DFT results

Ag6GeO8S (I41/amd), silver-site tungsten (5-fold site), sublattice concentration 1/12 by r2SCAN → substitution energy E_sub 0.6 eV
(001)-oriented HfPd2Pt surface (Cmcm), slab thickness = 9.2 Å by r2SCAN → calculated bandgap 0.0 eV
ordered RbMg0.5Cd0.5F3 (P4/mmm), fluorine-site chlorine (next to 2 Cd), sublattice concentration 1/18 by r2SCAN+D3(BJ)-ATM → substitution energy E_sub 2.6 eV
InPt2Ti2, (100) surface slab, around 7 Å in thickness, indices relative to the ordered structure's axes, outermost Pt exchanged for Pd by r2SCAN → calculated bandgap 0.0 eV
NiTa5 (Cmmm) by LDA → calculated bandgap 0.0 eV
(110)-oriented PdRu4Si5 surface (P4/mmm), slab thickness = 8.3 Å by HSE06 → density of states N(E) averaged over approximately EF ± 0.2 eV 0.304 states/eV per atom
Ba3As2S8 (P-3m1) by PBEsol → formation enthalpy -1.1 eV/atom
(100)-oriented La2PdRh2 surface (P4/mbm), slab thickness = 3.7 Å by HSE06 → density of states N(E) averaged over approximately EF ± 0.2 eV 0.461 states/eV per atom
chalcopyrite CdP2Si by HSE06 → V/N 21 Å3/atom
GaRuSc (P-62m) by HSE06 → density of states N(E) averaged over approximately EF ± 0.4 eV 0.366 states/eV per atom
Sc3Ag3InSe8 (R-3m), neutral In-on-Sc antisite, 30-atom cell by r2SCAN → density of states N(E) averaged over approximately EF ± 0.4 eV 0.420 states/eV per atom
BiGaSb2Se6, neutral missing antimony atom (5-fold site) in a sheet, 20-site supercell, all Δμ = 0 relative to the elemental phases by SevenNet-0 (machine-learned potential) → energy of formation 0.9 eV
Al4CuPd2 (P4/mmm) by BEEF-vdW → density of states N(E) averaged over approximately EF ± 0.4 eV 0.300 states/eV per atom
(10-10)-oriented CoRuTa surface (P63/mmc), slab thickness = 14.6 Å by BEEF-vdW → net magnetic moment μ 0.1 Bohr magnetons per atom
C3Nb5Ta (R3), tantalum-site molybdenum, sublattice concentration 1/4 by HSE06 → substitution energy E_sub 1.0 eV
(111)-oriented In2NY6 surface (Fm-3m), slab thickness = 11.1 Å by r2SCAN+D3(BJ)-ATM → density of states N(E) averaged over approximately EF ± 0.2 eV 1.067 states/eV per atom
(10-11)-oriented Cu2Ir3 surface (R-3m), slab thickness = 9.2 Å by BLYP (remark: doubtful: it includes the strain energy of another functional's geometry) → E_surf 1.9 J/m²
Co6Ge2Si (P-62m) by r2SCAN+rVV10 → formation enthalpy -0.1 eV/atom
CrSbSe3 (Pnma), chromium-site nickel, sublattice concentration 1/8 by HISS → calculated width of the largest electronic gap close to EF 0.818 eV, calculated HOMO-LUMO energy gap ΔEHL 0.270 eV, total spin moment per cell 22 Bohr magnetons, maximum local spin moment 3.203 Bohr magnetons; vs experiment: undoped CrSbSe3 (Pnma): band gap = 0.7 eV (polycrystal, resistivity against temperature)
ordered Hf0.8Zr0.2Se1.6Te0.4 (Cm), atomically thin sheet, number of layers: 1 by HSE03 (remark: doubtful: this k-mesh is coarse for a metal) → conduction band minimum below the vacuum level 4.9 eV
(001)-oriented Au2Pd3Sn2 surface (C2/m), slab thickness = 6.5 Å by r2SCAN → density of states N(E) averaged over approximately EF ± 0.2 eV 0.418 states/eV per atom
Ni3Pb2S2 (R-3m), Zn substituting for Ni, 1 in 12 by r2SCAN (remark: doubtful) → substitution energy E_sub 0.5 eV
Pt2Sc3Zn9 (C2/m), neutral missing platinum atom, simulation box of 28 atoms by r2SCAN → density of states N(E) averaged over approximately EF ± 0.4 eV 0.505 states/eV per atom
BRh6Ti2 (Fm-3m), neutral missing titanium atom, 36-site supercell, all Δμ = 0 relative to the elemental phases by r2SCAN (remark: doubtful) → energy of formation 4.6 eV